Formula, Symmetry, experimental value, Functional, Atomic volume [Å^3/atom]
Hf3Ni2Si3Ge, Cm, -, HSE, 15.2
rock-salt MgSe, Fm-3m, -, AM05, 20.7
AgBiCuF8, "Cm, #8", -, rev-vdW-DF2, 14.9
Ga2N7Sc5, "C2/m, #12", -, MACE-MPA-0 (machine-learned potential), 11.0
HgNi5, "Cmmm, #65", -, SevenNet-0 (machine-learned potential), 12.4
AsAu4K2PSe8, "P222, #16", -, GGA-PBEsol, 27.4
Cs2MgSnS4, I-42m, -, MACE-MPA-0 (machine-learned potential), 31.7
O3SnTa, "C2, #5", O3SnTa (Pm-3m): volume = 11.68 Å³/atom (diffraction), GGA-PBEsol, 16.7
Al3CdPd12, "Im-3m, #229", -, GGA-PBEsol, 14.6
epsilon-Cu3Sn, Pmmn, volume = 14.05 Å³/atom (diffraction), r2SCAN+SOC, 14.0
CoN3Ra, "C2/m, #12", -, r²SCAN, 19.8
Cu3Pt, "R-3m, #166", -, r2SCAN+D3(BJ)-ATM, 12.6
Ba2BrInO3, "P4/nmm, #129", -, GGA-PBEsol, 19.7
AlBaIrSr, "Cm, #8", -, GGA-PBEsol, 33.6
Hf3Ni2Si4, "C2/m, #12", -, GGA-PBEsol, 14.7
Zr7TiO4, P3m1, -, GGA-PBEsol, 15.3